rhombohedral Ga5As4Sb (11-20) surface in R3m, t_film = 4.1 Å by AM05 => ionization potential (IP) 5.03 eV
GeAsSe, neutral Ge-on-As antisite in a sheet, 24-atom cell by HSE06@PBE => ionization potential (IP) 5.70 eV
rhombohedral Bi2Te2S in R-3m, 2D sheet, 2L by PBE+D3(BJ) => ionization potential (IP) 5.10 eV
Ga3Al2Sb5, (11-20) slab, roughly 9 Å in thickness, a {110} face of the cubic parent, outermost antimony substituted with arsenic by PW91 => ionization potential (IP) 4.77 eV
trigonal Cd2ZnS3 (11-20) surface in P3m1, t_film = 4.1 Å by GGA-PBEsol => ionization potential (IP) 6.10 eV
trigonal NaSbTe2 (11-20) surface in P3m1, t_film = 15.6 Å by r²SCAN (remark: doubtful: the cells may differ in a second way, such as a distortion that only some of them made, so their differences needn't come from the stated change) => ionization potential (IP) 5.27 eV
Na3HF2 in C2/m, (001) surface, 19.0 Å film by GGA-PBE => ionization potential (IP) 4.62 eV
wurtzite AlAs (11-20) surface in P6_3mc, t_film = 12.1 Å by GGA-PBE => ionization potential (IP) 5.39 eV [experiment: AlAs (F-43m): ionisation energy 6 eV]
TiO2(B) in C2/m, (001) surface, 19.0 Å film by DFT-LDA => ionization potential (IP) 7.28 eV [experiment: TiO2 (P42/mnm): ionisation energy 7.36 eV (single crystal, (001) face, photoelectron spectroscopy)]
hexagonal SiSn (10-10) surface in P6_3mc, 3.7-Å-thick slab passivated with hydrogen by GGA-PBE => ionization potential (IP) 4.94 eV
orthorhombic Ge2N2O (010) surface in Cmc2_1, t_film = 5.8 Å by PBE0@PBE => ionization potential (IP) 7.64 eV
MgO in Fm-3m, (001) surface, 10.5 Å film by r²SCAN => ionization potential (IP) 5.45 eV [experiment: MgO (Fm-3m): ionisation energy 6.7 eV (MIES)]
AlN (11-20) surface, t_film = 4.7 Å by DFT-LDA => ionization potential (IP) 5.67 eV [experiment: AlN (P63mc): ionisation energy 9.5 eV (air-exposed epitaxial film, unchanged after sputter and anneal, synchrotron ARUPS)]
KTiS2 in R-3m, (11-20) surface, 3.7 Å film by GGA-PBEsol => ionization potential (IP) 3.38 eV
cubic CeO2 (111) surface, t_film = 6.3 Å by revPBE+D3(BJ) => ionization potential (IP) 6.19 eV [experiment: CeO2 (Fm-3m): ionisation energy 7.55 eV (film, (111) face, photoelectron spectroscopy)]
stishovite (SiO2) in P4_2/mnm, (110) facet, t_film = 5.9 Å by GGA-PBE => ionization potential (IP) 8.11 eV [experiment: SiO2 (amorphous): ionisation energy 9.4 eV]
monoclinic Ge4S2SeTe in Cm, 2D sheet, 2L by rev-vdW-DF2 (remark: doubtful) => ionization potential (IP) 4.79 eV
hexagonal InTe in P6_3/mmc, 2D sheet, 2L by PBE+D3 => ionization potential (IP) 5.07 eV
SnGe in F-43m, (110) surface, 4.3 Å film, hydrogen-capped by DFT-LDA => ionization potential (IP) 5.04 eV
tetragonal Na3AsS4 (001) surface in P-42_1c, t_film = 18.0 Å by rev-vdW-DF2 => ionization potential (IP) 6.04 eV
chlorargyrite (AgCl), (001) facet, t_film = 11.1 Å by r²SCAN => ionization potential (IP) 5.80 eV [experiment: AgCl (Fm-3m): ionisation energy 7.55 eV (UPS)]
monoclinic CdZnO2 (010) surface in Cm, t_film = 6.8 Å by GGA-PBE => ionization potential (IP) 5.77 eV
monoclinic AlCl3 in C2/m, 2D sheet, number of layers: 1 by TPSS => ionization potential (IP) 8.00 eV
monoclinic HfZrO4 (010) surface in P2_1/m, t_film = 3.6 Å by HSE => ionization potential (IP) 7.12 eV
wurtzite GaSb (11-20) surface in P6_3mc, t_film = 10.8 Å by DFT-LDA => ionization potential (IP) 4.88 eV [experiment: GaSb (F-43m): ionisation energy 4.76 eV]
RuTeSe in Pmn21, (010) surface, 18.5 Å film by GGA-PBEsol => ionization potential (IP) 4.63 eV
Ga4AlAs5 in Cm, (010) surface, 4.1 Å film by PBE0@PBE => ionization potential (IP) 6.08 eV
In2Si2O7 in C2/m, (110) surface, 10.4 Å film by GGA-PBEsol => ionization potential (IP) 7.32 eV
rhombohedral MgZn3O4 (11-20) surface in R3m, t_film = 4.8 Å by GGA-PBEsol => ionization potential (IP) 5.69 eV
monoclinic BiSbTe3 in C2/m, 2D sheet, 2L by r2SCAN+rVV10 => ionization potential (IP) 4.91 eV
orthorhombic Zn2SiO4 (010) surface in Pbam, t_film = 4.7 Å by GGA-PBE => ionization potential (IP) 5.20 eV
trigonal ZrMoTeO8 in P3m1, 2D sheet, number of layers: 1 by GGA-PBE (remark: doubtful) => ionization potential (IP) 9.11 eV